First-principles data

When Er2AlSi2 (Immm) is calculated with r2SCAN, the volume is 19.6 Å³ per atom. Experimentally, it has a volume of 19.56 Å³/atom (diffraction). When InAlSiSe4 (I-4, no. 82) is calculated with r2SCAN, the volume is 28.2 Å³ per atom. We ran r2SCAN+D4 on (C2H7N)(C2N2S4) (P1, no. 1) and found that its volume is 14.6 Å³ per atom. We ran r2SCAN+U on K2AgMoF6 (Fm-3m) and found that its volume is 17.1 Å³ per atom. We ran HSE06 on Ra2BiTaO6 (P4/mmm) and found that its volume is 16.4 Å³ per atom. When SrGa2Se4 (Cc) is calculated with r2SCAN+D3, the volume is 26.9 Å³ per atom. When CsAgHfF6 (P4/nmm, no. 129) is calculated with r2SCAN, the volume is 20.2 Å³ per atom. We ran r2SCAN on Lu2Ni4InBi (P4/mmm, no. 123) and found that its volume is 16.5 Å³ per atom. We ran r2SCAN on lead metastannate (P-31m, no. 162) and found that its volume is 23.7 Å³ per atom. In experiments on PbSnO3 (Fd-3m), the volume is 15.39 Å³/atom (diffraction). When WReSi (Pnma, no. 62) (spin polarisation off) is calculated with r2SCAN, the volume is 14.4 Å³ per atom. We ran r2SCAN on Sc6CdZnN2 (Fm-3m, no. 225) and found that its volume is 17.3 Å³ per atom. When MgO3(O2) (Pmm2, no. 25) is calculated with r2SCAN, the volume is 13.1 Å³ per atom.